First-principles data

r²SCAN run on Pb2CdSnTe4 (P2/m, No. 10) finished: ΔHf = -0.41 eV per atom
HSE run on Ba2PdTe (R-3m, No. 166) finished: bulk modulus K = 28 GPa
GGA-PBEsol run on VMo2 (P-3m1) finished: N(E) within ~0.2 eV of EF = 0.565 states/eV per atom, average vF = 6.338 10⁵ m/s, total-energy difference E − E_I4/mmm = 12.70 meV per atom
GGA-PBEsol run on SrCaMgPAs (Cmc21, No. 36), (100) biaxial strain, ε = +3.6% finished: mean atomic volume = 26.7 A^3/atom
DFT-LDA run on Hf4AuGeC2 (P-6m2, No. 187), (0001) biaxial strain, ε = -1.5% finished: N(E) within ~0.2 eV of EF = 0.456 states/eV per atom
SevenNet-l3i5+D3(BJ) (machine-learned potential) run on CdF2 (Pnma), +3% biaxial strain in the (010) plane, other dimensions held finished: strain energy = 11.23 meV per atom, average in-plane stress (tensile positive) = 4.361 GPa
r2SCAN+rVV10 run on Pt5Ni4Cu (P4/mmm, No. 123) (remark: doubtful: it includes the strain energy of another functional's geometry) finished: ΔHf = -0.14 eV per atom
vdW-DF3-opt2 run on Te3Se4 (C2/m), at 3 GPa finished: mean atomic volume = 27.1 A^3/atom
MGGAC run on HfZrIr2Co2Tl2 (P-4m2, No. 115) finished: calculated energy band gap = 0.00 eV
CHGNet 0.3.0 (machine-learned potential) run on SrCuSeF (P4/nmm, No. 129), (001) biaxial strain, ε = -1.5% finished: mean atomic volume = 18.6 A^3/atom; vs experiment: unstrained SrCuSeF (P4/nmm): volume 18.25 Å³/atom (diffraction)
r²SCAN run on Ta5In3 (Cmmm) finished: mean atomic volume = 19.0 A^3/atom
N12-SX run on C14H4S12 (P-1, No. 2), (010) biaxial strain, ε = +2.4% finished: calculated energy band gap = 2.15 eV
rev-vdW-DF2 run on HfSn2S6 (P-31m, No. 162) finished: mean atomic volume = 23.1 A^3/atom
r²SCAN run on MoRh2Pt (Pmm2, No. 25), +1.5% [010] uniaxial strain finished: mean atomic volume = 14.6 A^3/atom
HSE run on Mg2SnSiN4 (I-42m, No. 121), +0.5% [001] uniaxial strain finished: calculated minimum vertical band gap = 3.263 eV, median optical transition energy = 8.995 eV, strain energy = 0.160 meV per atom, tension-positive uniaxial stress = 0.892 GPa
rev-vdW-DF2 run on V2CAs2 (R-3m, No. 166), (0001) biaxial strain, ε = +0.75% finished: strain energy = 1.372 meV per atom, average in-plane stress (tensile positive) = 2.072 GPa